1. CuAu-I Ga$_{0.5}$Al$_{0.5}$As: GFN1-xTB (tight binding) volume 22.8 Å³ per atom
2. LaZnGaAl$_2$ [No. 44]: r²SCAN volume 20.2 Å³ per atom
3. ordered Mg$_{0.5}$Zn$_{1.5}$Cu [No. 191]: PET-OMAD-S (machine-learned potential) volume 14.6 Å³ per atom
4. Li3IrO4 [Cmmm]: SevenNet-l3i5 (machine-learned potential) (remark: not the ground state) volume 9.3 Å³ per atom
5. InGaTe$_3$ [No. 36]: r²SCAN+D3(BJ) volume 32.2 Å³ per atom
6. SiGe$_2$ [No. 20]: PET-OMat-S (machine-learned potential) volume 20.4 Å³ per atom
7. SrCd$_2$Al$_3$ [No. 191]: LDA volume 21.1 Å³ per atom
8. BaCu2GeS4 [P3121], +0.8% biaxial strain in the (0001) plane: PBEsol volume 21.2 Å³ per atom [lab value: unstrained BaCu2GeS4 (P31): volume 21.65 Å³/atom (diffraction)]
9. rock-salt InN [Fm-3m], -1.6% biaxial strain in the (110) plane: HSE06 volume 12.2 Å³ per atom [lab value: unstrained InN (P63mc): volume 15.39 Å³/atom (diffraction)]
10. Mo$_2$Ag$_2$Cu [No. 107], +2.4% [001] uniaxial strain: EAM (force field) (remark: doubtful: it relaxed to a cell whose proportions differ from the given one's by over 8%) volume 16.5 Å³ per atom
11. ordered Mg$_{0.4}$Hg$_{0.2}$Zn$_{0.4}$Se [No. 160]: r²SCAN volume 25.4 Å³ per atom
12. Hf$_2$ZnGa$_3$ [No. 166]: r²SCAN+SOC volume 16.4 Å³ per atom
13. ordered Cd$_{0.4}$Zn$_{0.6}$S$_{0.2}$Se$_{0.8}$ [No. 160]: r²SCAN+rVV10 volume 24.1 Å³ per atom
14. Li$_2$Pb$_2$S$_3$ [No. 12]: PBEsol volume 22.2 Å³ per atom
15. Sc2Pd2PBiO2 [P4mm]: r²SCAN+D3(BJ)-ATM volume 16.7 Å³ per atom
16. In2Ga2AsSb3 [Pmm2], -1% biaxial strain in the (100) plane: r²SCAN volume 29.9 Å³ per atom